ZrTiAl6 (P4/nmm) (superlattice with 2/2 periodicity) was studied in DFT (PBEsol), where its N(E) within ~0.4 eV of EF equals 0.326 states/eV per atom.
wurtzite cadmium(II) sulfide was studied in HSE06 hybrid DFT, where its bulk modulus B0 equals 60 GPa. Measurements on it find a bulk modulus of 62 GPa.
Within HSE06 hybrid DFT, BaTaO3 (Pm-3m) is found to have a N(E) within ~0.4 eV of EF of 0.199 states/eV per atom.
TaNbNi3 (P2_1/m) (superlattice with 2/2 periodicity) was studied in DFT (PBEsol), where its N(E) within ~0.4 eV of EF equals 0.602 states/eV per atom.
Within DFT (PBEsol), δ-AuSn (P6_3/mmc) is found to have a N(E) within ~0.4 eV of EF of 0.337 states/eV per atom, a modulus of rigidity (Hill average) of 23.29 GPa, a Young's modulus (Voigt–Reuss–Hill average) of 64.33 GPa, a C11 of 111.0 GPa, a C12 of 82.93 GPa and a C13 of 65.77 GPa. As measured, AuSn (P63/mmc) has a Young's modulus of 87 GPa (δ, bulk specimen, nanoindentation).
Within DFT (PBEsol), ScHf2As (Cmcm) is found to have a N(E) within ~0.4 eV of EF of 0.786 states/eV per atom.
TiCrAu10 (Pmmm) (superlattice with 1/1 periodicity) was studied in PET-OMat-S (machine-learned potential), where its bulk modulus B0 equals 127 GPa.
V2CoNiSi2 (P-6m2) (superlattice with 1/1 periodicity) was studied in DFT (PBEsol), where its atomic volume equals 11.6 Å³ per atom.
Within DFT (PBEsol), TiGaRuIr (F-43m) (1 + 1 superlattice) is found to have a bulk modulus B0 of 251 GPa.
Ag4Au2InSn (P3m1) (superlattice with 1/1 periodicity) was studied in TPSS, where its atomic volume equals 18.9 Å³ per atom.
Within PET-MAD-S 1.6+D3(BJ) (machine-learned potential), Sr2CuBi (Fm-3m) is found to have a bulk modulus B0 of 32 GPa.
Within PBEsol+DMFT, Ti4CrWAl2Ga2 (P2/m) (superlattice with 2/2 periodicity) is found to have a largest local d moment surviving at long times in the paramagnet of 3.669 μ_B and a maximum instantaneous local moment of a d shell of 3.882 μ_B.